Computed values

DFT-LDA gives Ta3Nb2CrC6 [P3m1, trigonal] (-4.5% uniaxial strain parallel to [1-100]) an average DOS within approximately ±0.4 eV of the Fermi level of 0.415 states/eV per atom, a near-E_F spin polarization of 15.39 % and a maximum local spin moment of 1.362 Bohr magnetons.

DFT (r2SCAN) predicts that CuIn3As2S2 [P-4m2, tetragonal] has an isotropic shear modulus μ (Hill approximation) of 26.22 GPa, an aggregate Young's modulus Y (VRH) of 69.19 GPa, a stiffness matrix element C11 of 112.0 GPa, a stiffness matrix element C12 of 32.44 GPa, a stiffness matrix element C13 of 52.00 GPa and a stiffness matrix element C33 of 79.34 GPa.

DFT (PBEsol) gives ScHf2Fe9 [R-3m, rhombohedral] (+4.5% equibiaxial strain in (0001)) an average volume per atom of 13.6 Å3/atom.

CHGNet 0.3.0 (machine-learned potential) predicts that RbKC2O2 [Cmcm, orthorhombic] (+1.5% uniaxial strain parallel to [010]) has an E_strain of 0.730 meV atom⁻¹ and a longitudinal stress in uniaxial tension (+) or compression (−) of 0.847 GPa.

DFT (r2SCAN) gives Cu2HgSiSeS2Te [Cm, monoclinic] (remark: doubtful) a hole eff. mass (directional harmonic avg.) of 0.786 mₑ.

MACE-MPA-0 (machine-learned potential) predicts that Sr2TiBiO6 [R-3, rhombohedral] (remark: without LO-TO splitting) has a highest Γ-point phonon frequency of 657 cm^-1.

DFT (r2SCAN) predicts that NbRhCu2Ni2 [Imm2, orthorhombic] has an average volume per atom of 12.3 Å3/atom.

MACE-MPA-0 (machine-learned potential) predicts that CaLa2Zn6 [P6/mmm, hexagonal] has a formation energy of -0.33 eV/atom.

DFT (r2SCAN) predicts that NbPd2CoSi4 [Pm, monoclinic] has an average DOS within approximately ±0.2 eV of the Fermi level of 0.344 states/eV per atom.

DFT (PBEsol) predicts that HfTi4C5 [R-3m, rhombohedral] (-3% uniaxial strain parallel to [11-20]) has an average DOS within approximately ±0.2 eV of the Fermi level of 0.148 states/eV per atom, an E_strain of 13.86 meV atom⁻¹ and a longitudinal stress in uniaxial tension (+) or compression (−) of -14.07 GPa.

PET-OMAD-S+D3(BJ) (machine-learned potential) predicts that Tl4SnSe8 [R3m, rhombohedral] has an average volume per atom of 27.1 Å3/atom.

DFT (PBEsol) predicts that Ruddlesden-Popper Sr2FeO4 (AFM ↑↓↑↓) has a maximum local spin moment of 2.639 Bohr magnetons. Experiment gives Sr2FeO4 (I4/mmm) an ordered moment of 3.5 μB (for Fe, the largest in a cycloid that falls to 1.9 μB, at 1.8 K, by neutron diffraction, on a powder).

DFT (r2SCAN) gives MnCoSn2 [P6/mmm, hexagonal] (parallel (FM) spin order) (remark: doubtful: the cell may not be fully relaxed) an average volume per atom of 18.3 Å3/atom.

DFT (PBEsol) predicts that Ga2AlBP3Sb [P3m1, trigonal] (-0.75% equibiaxial strain in (0001)) has an average volume per atom of 19.5 Å3/atom.

DFT (r2SCAN) predicts that Ru4Co2PdNi [Amm2] has an average DOS within approximately ±0.2 eV of the Fermi level of 0.985 states/eV per atom, a near-E_F spin polarization of 8.53 % and a maximum local spin moment of 1.851 Bohr magnetons.

DFT (r2SCAN) predicts that CaMgZn2Se4 [Pm, monoclinic] has a relative energy E_rel (reference: Amm2 ordering) of -11.84 meV atom⁻¹.